First-principles data

Calculations on P_Ga^{×} (site 2 of 2) in ordered In0.375Ga0.375Al0.25P (P-4, no. 81) (32-atom supercell) with DFT-HSE06 (remark: doubtful) yield a theoretical width of the largest electronic gap close to E_F of 0.811 eV and a total magnetic moment per cell of 0.000 Bohr magnetons.
Calculations on Zn_i^{×} in Cd2ZnSSe2 (Pm, no. 6) (48-atom supercell) with DFT-HSE06 yield a theoretical width of the largest electronic gap close to E_F of 1.017 eV and a theoretical E_LUMO − E_HOMO of 1.017 eV.
With DFT-HSE06, we obtain for Br_Te in Sr2OTe (Cmcm, no. 63) (1/8 substitution) a theoretical width of the largest electronic gap close to E_F of 2.105 eV and a theoretical E_LUMO − E_HOMO of 0.000 eV.
Calculations on Li_i^{×} in InGa2Al4N7 (R3m, no. 160) (42-atom supercell) with DFT-HSE06 yield a theoretical width of the largest electronic gap close to E_F of 1.763 eV and a theoretical E_LUMO − E_HOMO of 0.000 eV.
Calculations on KMgAuSe2 (P2/c, no. 13) with DFT-r2SCAN yield a theoretical width of the largest electronic gap close to E_F of 2.495 eV and a theoretical E_LUMO − E_HOMO of 2.495 eV.
Calculations on Cu_Zn (site 5 of 6) in ordered Cd0.25Zn0.75S0.625Te0.375 (P3m1, no. 156) (1/18 substitution) with B3LYP (remark: doubtful) yield a theoretical width of the largest electronic gap close to E_F of 0.281 eV, a theoretical E_LUMO − E_HOMO of 0.000 eV, a total magnetic moment per cell of 0.000 Bohr magnetons and a largest local spin magnetic moment μ_spin of 0.033 Bohr magnetons.
With DFT-r2SCAN, we obtain for ordered Sc0.625Al0.375N (P4mm, no. 99) a theoretical width of the largest electronic gap close to E_F of 0.632 eV and a theoretical E_LUMO − E_HOMO of 0.632 eV.
With DFT-HSE06, we obtain for Sb substituting for Zn in NaZnAsO4 (I-4) (1 in 5) (remark: doubtful) a theoretical width of the largest electronic gap close to E_F of 1.829 eV.
With DFT-HSE06, we obtain for a neutral Cu vacancy in CuCd2GaS4 (Cm) (32-atom cell) a theoretical width of the largest electronic gap close to E_F of 1.304 eV and a theoretical E_LUMO − E_HOMO of 0.000 eV.
With N12-SX, we obtain for a 2D form of AuPS2 a theoretical width of the largest electronic gap close to E_F of 1.845 eV and a theoretical E_LUMO − E_HOMO of 1.845 eV.
Experiment gives undoped Si (4-layer polytype, P63/mmc) a band gap of 1.2 eV (optical transmission). Calculations on Au_Si in lonsdaleite elemental silicon (1/48 substitution) with DFT-HSE06 (remark: doubtful) yield a theoretical width of the largest electronic gap close to E_F of 0.223 eV.
Calculations on a vanadium-for-Cr substitution in Cr2Ag2SbS6 (C2/m, no. 12) (1/6 substitution) with DFT-r2SCAN yield a theoretical width of the largest electronic gap close to E_F of 0.253 eV and a theoretical E_LUMO − E_HOMO of 0.079 eV.
Calculations on F substituting for O (site 3 of 4) in K2CdP2O7 (C2/c) (1 in 14) with DFT-PBEsol yield a theoretical width of the largest electronic gap close to E_F of 2.753 eV and a theoretical E_LUMO − E_HOMO of 0.000 eV.
In the lab, undoped Li2MnSnSe4 (orthorhombic) shows a band gap of 2.03 eV. Calculations on Cr_Mn in Li2MnSnSe4 (I-4, no. 82) (1/4 substitution) with CAM-B3LYP yield a theoretical width of the largest electronic gap close to E_F of 4.779 eV, a theoretical E_LUMO − E_HOMO of 4.779 eV, a total magnetic moment per cell of 1 Bohr magnetons and a largest local spin magnetic moment μ_spin of 4.513 Bohr magnetons.
In the lab, undoped Cu2ZnGeS4 (stannite, I-42m) shows a band gap of 2.25 eV (300 K, direct). With DFT-HSE06, we obtain for Pt_Ge in stannite CZGeS (I-42m, no. 121) (1/4 substitution) a theoretical width of the largest electronic gap close to E_F of 0.671 eV and a theoretical E_LUMO − E_HOMO of 0.000 eV.
Calculations on Cd3SeTe2 (Cm) with r2SCAN+D3(BJ)-ATM yield a theoretical width of the largest electronic gap close to E_F of 1.028 eV and a theoretical E_LUMO − E_HOMO of 1.028 eV.